Calculated properties

CrNbC [P3m1]
functional: SevenNet-l3i5 (machine-learned potential)
bulk modulus: 211 GPa

fcc silver
functional: SCAN
volume: 17.1 Å³ per atom
experiment: volume = 17.05 Å³/atom (293 K, diffraction)

SnIrO₄ [Cmmm], (100) plane strained biaxially by +1%
functional: DFT-PBE
longest distance from Ir to its first shell of neighbours: 2.037 Å
strain normal to the (100) plane: -0.343 %

TbRe2Fe10 [Immm]
functional: DFT-PBE
volume: 13.1 Å³ per atom

ordered TiTa₀.₅Nb₀.₅Ru₂ [P4/mmm], +2% axial strain in the [110] direction
functional: PET-OMAD-S (machine-learned potential)
volume: 14.9 Å³ per atom

HgTi3 [Pm-3m]
functional: PET-OMAD-S (machine-learned potential)
longitudinal speed of sound in a polycrystal: 4.446 km/s
transverse speed of sound in a polycrystal: 2.041 km/s
elastic Debye temperature: 266.7 K

ordered GaP₀.₄As₀.₆ [R3m], (0001) plane strained biaxially by -1.5%
functional: DFT-PBEsol
electron effective mass: 0.07 electron masses

nickel disilicide (NiSi₂) [Fm-3m], -2.25% [110] uniaxial strain, lateral dimensions fixed
functional: DFT-PBE
remark: without LO-TO splitting
highest zone-center phonon: 338 cm⁻¹

WHfSiGe [Pmmm]
functional: DFT-PBE
lattice constant a: 3.432 Å
lattice constant b: 4.063 Å
lattice constant c: 4.759 Å
density: 11.59 g/cm³
mean distance to the nearest neighbour: 2.659 Å

TaNb3C4 [Cmmm]
functional: DFT-PBE
density: 9.364 g/cm³
mean distance to the nearest neighbour: 2.236 Å
lattice constant a: 6.337 Å
lattice constant b: 8.966 Å
lattice constant c: 3.169 Å
mean distance from the C site to its 6 nearest neighbours: 2.241 Å

NiRu₃Si₄ [Pm], -3.6% (100) biaxial strain, out-of-plane dimension fixed
functional: PET-OMat-S (machine-learned potential)
energy relative to the unstrained cell: 53.02 meV/atom
mean in-plane stress, positive in tension: -19.46 GPa

Cu₂Ni [C2/m]
functional: DFT-PBEsol
formation energy: 0.04 eV per atom